DFT results

According to MS-PBEl, rutile-type ZrO2 has a calculated VBM–CBM gap of 3.9 eV. In the lab, ZrO2 (phase not stated) shows a band gap of 5.8 eV (indirect).
At the EAM (force field) level, D022 MoNi3 shows a V/N of 12 A^3/atom. In experiments on MoNi3 (Pmmn), the volume is 11.90 Å³/atom (diffraction).